Simulation summary

Ti3MoSi2 (space group Cmmm) was studied in r2SCAN+SOC, where its density of states within about 0.2 eV of the Fermi level equals 0.801 states/eV per atom. LuMgNO (space group P4/mmm) (on the lattice of LuFeNO) was studied in r2SCAN, where its computed smallest direct gap equals 1.388 eV. Within HSEsol, CsRb3Se2 (space group P-4m2) (on the lattice of CsRb3S2) is found to have a computed smallest direct gap of 2.837 eV. Cu2CrS4 (space group I-42m) (at a pressure of 4 GPa) was studied in rVV10, where its volume equals 18.1 Å³ per atom. Ti3Ru2Ga (space group P4/mmm) was studied in MS-B86bl, where its volume equals 14.9 Å³ per atom. Within MACE-MPA-0 (machine-learned potential), Li4Ba2Ca2SbAs3 (space group Cm) is found to have a transverse speed of sound in a polycrystal of 2.475 km/s and an elastic Debye temperature of 280.2 K. Within TASK, barium metatantalate (BaTa2O6) (space group P-31m) (under biaxial strain of +3% in the (11-20) plane, other dimensions fixed) is found to have a computed smallest direct gap of 5.411 eV. Measurements on unstrained BaTa2O6 (tetragonal, P4/mbm) find a band gap of 3.8 eV. Within HSE06, CuSc4C2S (space group P-6m2) is found to have a computed band gap of 0.00 eV. Within r2SCAN, NbAsP (space group C2/m) (remark: without LO-TO splitting) is found to have a highest zone-center phonon frequency of 375 cm⁻¹. Within PBEsol, Ta2SiB (space group P63/mmc) is found to have a resistivity at 300 K of 15.5 μΩ cm. Within LDA, BaSi2 (space group P6/mmm) (-3% biaxial strain in the (11-20) plane) is found to have a density of states within about 0.2 eV of the Fermi level of 0.491 states/eV per atom, a mean Fermi velocity of 5.426 10⁵ m/s and a mean in-plane stress, positive in tension of -3.651 GPa. silver zinc phosphate (AgZnPO4) (space group I-4) (ε_biax = -1.6% in the (001) plane) was studied in r2SCAN, where its lattice constant a equals 5.058 Å, its lattice constant c equals 7.710 Å, its density equals 4.515 g/cm³, its mean distance to the nearest neighbour equals 1.717 Å, its shortest distance from Zn to its first shell of neighbours equals 1.942 Å and its longest distance from Zn to its first shell of neighbours equals 1.942 Å. Within r2SCAN, TiTaMnIr (space group F-43m) is found to have a net magnetic moment of 0.18 μB per atom. Within PBEsol, BeCdSn2As4 (space group I-4) (remark: without LO-TO splitting) is found to have a highest zone-center phonon frequency of 490 cm⁻¹. GaAlWO6 (space group P-31c) (on the lattice of InAlWO6) was studied in r2SCAN+D3(BJ), where its lowest optical phonon at the zone centre (negative if imaginary) equals -87.54 cm⁻¹, its mean electronic relative permittivity equals 4.905, its long-wavelength refractive index (mean over directions) equals 2.215 and its birefringence (extraordinary less ordinary index) equals -0.122. Within r2SCAN+rVV10, MoWSe2Te2 (space group P-6m2) is found to have a volume of 23.0 Å³ per atom. Within r2SCAN, Hf4GeC2S (space group P-6m2) is found to have a lattice constant a of 3.337 Å, a lattice constant c of 12.74 Å, a density of 11.39 g/cm³ and a mean distance to the nearest neighbour of 2.399 Å. Hf2TiSiC4 (space group P3m1) (at a pressure of 2 GPa) was studied in HSE06, where its volume equals 13.6 Å³ per atom. Within r2SCAN, Y2Hf2GeSi (space group P4mm) is found to have a density of states within about 0.2 eV of the Fermi level of 0.693 states/eV per atom, a Drude plasma energy (mean over directions) of 2.769 eV, a Drude plasma energy (along c) of 1.522 eV, a resistivity times mean free path, ρλ (mean over directions) of 22.24 10⁻¹⁶ Ω m², a resistivity times mean free path, ρλ (in the basal plane) of 16.65 10⁻¹⁶ Ω m² and a resistivity times mean free path, ρλ (along c) of 67.89 10⁻¹⁶ Ω m². VZn2Ga (space group C2/m) was studied in r2SCAN, where its density of states within about 0.4 eV of the Fermi level equals 0.324 states/eV per atom. La2Pt2Zn (space group Immm) was studied in PBEsol, where its lowest optical phonon at the zone centre (negative if imaginary) equals 78.30 cm⁻¹. Within PET-OMat-S (machine-learned potential), CsInI2 (space group C2/c) is found to have a formation energy of -1.12 eV per atom. CuAuSn (space group I4/mmm) (ε_biax = +1.5% in the (001) plane) was studied in PBEsol, where its density of states within about 0.2 eV of the Fermi level equals 0.300 states/eV per atom and its mean in-plane stress, positive in tension equals 1.399 GPa. In3CuCl4 (space group I-42m) was studied in PET-OMat-S (machine-learned potential), where its lowest optical phonon at the zone centre (negative if imaginary) equals -42.36 cm⁻¹. BaPt3 (space group R-3m) (-1.5% [11-20] uniaxial strain) was studied in HSE06, where its density of states within about 0.2 eV of the Fermi level equals 0.305 states/eV per atom, its mean Fermi velocity equals 7.919 10⁵ m/s, its energy relative to the unstrained cell equals 4.908 meV/atom and its uniaxial stress, positive in tension equals -4.167 GPa. BaCa3ZnAg (space group Imm2) was studied in HSE06, where its volume equals 34.6 Å³ per atom. Within HSE06, Pb2SeTe (space group R-3m) is found to have a computed band gap of 0.94 eV. Experiment gives PbSe0.5Te0.5 (alloy, Fm-3m) a band gap of 0.3 eV (300 K, optical gap). La2InSi (space group Fm-3m) (on the lattice of La2InGa) was studied in LDA, where its density of states within about 0.2 eV of the Fermi level equals 0.890 states/eV per atom and its mean Fermi velocity equals 4.009 10⁵ m/s. Y2LuCrO (space group P4/mmm) (at a pressure of 15 GPa) was studied in TASK, where its density of states within about 0.2 eV of the Fermi level equals 0.637 states/eV per atom, its spin polarisation near the Fermi level equals -7.68 % and its largest spin moment on one atom equals 4.062 μB. Within MS-PBEl, Ca2LaS3 (space group P-3m1) is found to have a volume of 24.5 Å³ per atom. Pb2CdS3 (space group Immm) (ε_biax = +4.5% in the (001) plane) was studied in r2SCAN (remark: without LO-TO splitting), where its highest zone-center phonon frequency equals 227 cm⁻¹. Within PBEsol, Sr2MgO2ClBr (space group I4mm) is found to have a computed smallest direct gap of 4.167 eV.